1. 15R-zinc sulfide: DFT-r2SCAN formation energy -0.98 eV atom⁻¹; vs expt.: ZnS (phase not stated): formation enthalpy -202.9 kJ/mol (298 K)
2. WP2 (tungsten diphosphide) [C2/m, monoclinic], under uniaxial strain of +3% in the [001] direction, other dimensions fixed: DFT-PBE electronic DOS in a window of about ±0.2 eV centered on the Fermi energy 0.282 states/eV per atom, E(ε) − E(0) 14.65 meV atom⁻¹, uniaxial stress (+ tensile, − compressive) 10.21 GPa
3. Pb3GeSn2 [Imm2, orthorhombic]: PBE+D3(BJ) formation energy 0.23 eV atom⁻¹
4. ordered Hg0.25Zn0.75Te [P3m1, trigonal]: DFT-PBE (remark: without LO-TO splitting) highest-frequency Γ mode without LO–TO splitting 182 cm-1
5. TaW [Cmmm, orthorhombic], -3% [100] uniaxial strain: DFT-PBEsol electronic DOS in a window of about ±0.2 eV centered on the Fermi energy 0.662 states/eV per atom, average vF 7.020 10⁵ m/s, E(ε) − E(0) 13.59 meV atom⁻¹, uniaxial stress (+ tensile, − compressive) -9.037 GPa
6. SrBiNO2 [I4/mcm, tetragonal], at 5 GPa: DFT-PBEsol cell length a 5.816 Å, cell length c 8.370 Å, density ρ 8.037 g/cm³, avg. NN distance rNN 2.204 Å, shortest N–X distance (X in the first shell) 2.092 Å, maximum first-shell N–neighbour separation r_max 2.092 Å
7. Sm3NiSi2 [Pnma]: DFT-PBE formation energy -0.69 eV atom⁻¹
8. 1T-palladium disulfide: DFT (LDA) atomic volume 15.9 Å^3/atom; vs expt.: PdS2 (Pbca): volume 18.99 Å³/atom (diffraction)
9. Pb2ZnN2 [I4/mmm, tetragonal]: DFT-PBE atomic volume 18.9 Å^3/atom
10. HfTaNbVO8 [Cmm2, orthorhombic]: PET-OMat-S (machine-learned potential) minimum optical phonon frequency ω_min at the Γ point (imaginary modes negative) 71.24 cm-1
11. HfFeGe [P-62m, hexagonal]: DFT-PBEsol electronic DOS in a window of about ±0.2 eV centered on the Fermi energy 0.569 states/eV per atom
12. Cu3In2ScO6 [C2/m, monoclinic]: DFT-PBE (remark: doubtful: it includes the strain energy of another functional's geometry) formation energy -1.53 eV atom⁻¹